At the GGA-PBEsol level, rock-salt CsF shows a density of 4.804 g/cc, an average nearest-neighbor distance of 2.972 Å, a cell length a of 5.944 Å and a mean distance d_avg of the 6 nearest atoms from the F site of 2.972 Å. Measurements on CsF (Fm-3m) find a density of 4.627 g/cm³ (NaCl structure) and a = 6.01 Å (rock-salt, 298 K).
According to GGA-PBE, TaNb₂WC₂ (P3m1, #156) (P3m1 ordering, 30% unlike pairs) has a density of 11.64 g/cc, an average nearest-neighbor distance of 2.171 Å, a cell length a of 3.115 Å and a lattice parameter c of 19.52 Å.
According to GGA-PBEsol, TaNbC₂ (P6̄, #174) has a density of 10.37 g/cc, an average nearest-neighbor distance of 2.152 Å, a cell length a of 5.248 Å, a lattice parameter c of 6.003 Å and a mean distance d_avg of the 5 nearest atoms from the C site of 2.178 Å.
According to PBE+D3(BJ), 1T-TiSe₂ has a density of 5.569 g/cc, an average nearest-neighbor distance of 2.541 Å, a cell length a of 3.482 Å, a lattice parameter c of 5.846 Å and a mean distance d_avg of the 3 nearest atoms from the Se site of 2.541 Å. When it is measured, the density is 5.26 g/cm³ (hexagonal) and a = 3.541, c = 5.986 Å (CdI2 type).
According to GGA-PBE, CdZnSe₂ (P3m1, #156) has a density of 5.230 g/cc, an average nearest-neighbor distance of 2.538 Å, a cell length a of 4.207 Å, a lattice parameter c of 6.955 Å and a d_min(Cd–any atom) of 2.642 Å.
According to GGA-PBEsol, Ca₃Ag₃As₂P (P6̄2c, #190) has a density of 5.717 g/cc, an average nearest-neighbor distance of 2.753 Å, a cell length a of 7.042 Å and a lattice parameter c of 8.448 Å.
At the GGA-PBEsol level, wolframite-type ScNbO₄ (P2/c, #13) shows a density of 4.854 g/cc, an average nearest-neighbor distance of 1.940 Å, a cell length a of 4.808 Å, a b lattice parameter of 5.665 Å, a lattice parameter c of 5.072 Å and a ∠(a, c) of the conventional cell of 91.10 degrees.
At the GGA-PBEsol level, MnPbO₃ (R3̄c, #167) (at 2.5 GPa) shows a density of 9.307 g/cc, an average nearest-neighbor distance of 2.031 Å and a mean distance d_avg of the 6 nearest atoms from the Pb site of 2.585 Å.
At the PBE+D3(BJ) level, TiMoS₃Se (P3m1, #156) shows a density of 4.802 g/cc, an average nearest-neighbor distance of 2.428 Å, a cell length a of 3.248 Å, a lattice parameter c of 12.07 Å and a mean distance d_avg of the 6 nearest atoms from the Ti site of 2.463 Å.
At the GGA-PBEsol level, PtAgCuNi (Pmmm, #47) shows a density of 13.29 g/cc, an average nearest-neighbor distance of 2.586 Å, a cell length a of 2.747 Å, a b lattice parameter of 4.382 Å, a lattice parameter c of 4.414 Å and a mean distance d_avg of the 12 nearest atoms from the Ni site of 2.705 Å.
According to GGA-PBEsol, VN (Fm3̄m, #225) has a density of 6.383 g/cc, an average nearest-neighbor distance of 2.037 Å, a cell length a of 4.073 Å and a mean distance d_avg of the 6 nearest atoms from the V site of 2.037 Å. Experiment gives it a density of 6.102 g/cm³ (B1 rock-salt, calculated from X-ray lattice constant) and a = 4.14 Å (fcc, 298 K).
At the LDA level, LaY (R3̄m, #166) (at 4 GPa) shows a density of 6.710 g/cc, an average nearest-neighbor distance of 3.386 Å and a d_min(Y–any atom) of 3.386 Å.
According to GGA-PBEsol, L12 Pd₃Sn (Pm3̄m, #221) has a density of 11.58 g/cc, an average nearest-neighbor distance of 2.810 Å, a cell length a of 3.975 Å and a mean distance d_avg of the 12 nearest atoms from the Pd site of 2.810 Å. When Pd3Sn (Pm-3m) is measured, a = 3.968 Å (297 K, X-ray diffraction).
At the GGA-PBE level, PtGe (P2₁3, #198) shows a density of 13.22 g/cc, an average nearest-neighbor distance of 2.595 Å, a cell length a of 5.124 Å and a mean distance d_avg of the 13 nearest atoms from the Pt site of 2.994 Å.
At the r²SCAN level, wolframite-type ScTaO₄ shows a density of 6.842 g/cc, an average nearest-neighbor distance of 1.957 Å, a cell length a of 4.816 Å, a b lattice parameter of 5.703 Å, a lattice parameter c of 5.125 Å and a ∠(a, c) of the conventional cell of 91.43 degrees.
At the r²SCAN level, HgSTe₄ (Pmmn, #59) (at 3 GPa) shows a density of 7.445 g/cc, an average nearest-neighbor distance of 2.777 Å, a shortest bond length from Hg to its first coordination sphere of 2.904 Å, a longest Hg–neighbour distance in the first coordination sphere of 3.093 Å and a volumetric change of -16.49 %.
At the rev-vdW-DF2 level, AlBP₂ (C2/m, #12) shows a density of 2.834 g/cc, an average nearest-neighbor distance of 2.003 Å, a cell length a of 10.80 Å, a b lattice parameter of 3.262 Å, a lattice parameter c of 7.245 Å and a ∠(a, c) of the conventional cell of 113.6 degrees.
According to GGA-PBE, Cd₃Al (P4/mmm, #123) has a density of 7.040 g/cc, an average nearest-neighbor distance of 3.071 Å, a cell length a of 3.131 Å, a lattice parameter c of 8.763 Å and a mean distance d_avg of the 12 nearest atoms from the Cd site of 3.135 Å.
At the LDA level, CuMn7C2 (P4/mmm) (remark: doubtful) shows a density of 7.772 g/cc, an average nearest-neighbor distance of 1.999 Å, a cell length a of 5.228 Å, a lattice parameter c of 3.691 Å and a mean distance d_avg of the 2 nearest atoms from the Cu site of 1.846 Å.
According to r²SCAN, Hg₅SeTe₄ (Imm2, #44) has a density of 7.704 g/cc, an average nearest-neighbor distance of 2.776 Å, a cell length a of 4.604 Å, a b lattice parameter of 23.00 Å, a lattice parameter c of 6.484 Å and a mean distance d_avg of the 4 nearest atoms from the Hg site of 2.816 Å.
According to rev-vdW-DF2, PbSnCSe (P3m1, #156) has a density of 6.881 g/cc, an average nearest-neighbor distance of 2.478 Å, a cell length a of 3.703 Å, a lattice parameter c of 8.470 Å and a mean distance d_avg of the 4 nearest atoms from the Se site of 2.833 Å.
According to GGA-PBE, Nd₂NiO₄ (I4/mmm, #139) has a density of 7.483 g/cc, an average nearest-neighbor distance of 2.153 Å, a cell length a of 3.885 Å, a lattice parameter c of 12.09 Å and a mean distance d_avg of the 4 nearest atoms from the Ni site of 1.943 Å. In experiments on it, a = 3.854, c = 12.214 Å (diffraction).
At the GGA-PBE level, Sc2RuFeO6 (R3) shows a density of 5.089 g/cc, an average nearest-neighbor distance of 2.021 Å, a cell length a of 5.219 Å, a lattice parameter c of 14.22 Å and a mean distance d_avg of the 6 nearest atoms from the Sc site of 2.131 Å.
At the r²SCAN level, Pt₈Ge₃Si (P6̄m2, #187) shows a density of 16.00 g/cc, an average nearest-neighbor distance of 2.517 Å, a cell length a of 4.118 Å, a lattice parameter c of 12.77 Å and a mean first-shell distance at the Pt site of 2.868 Å.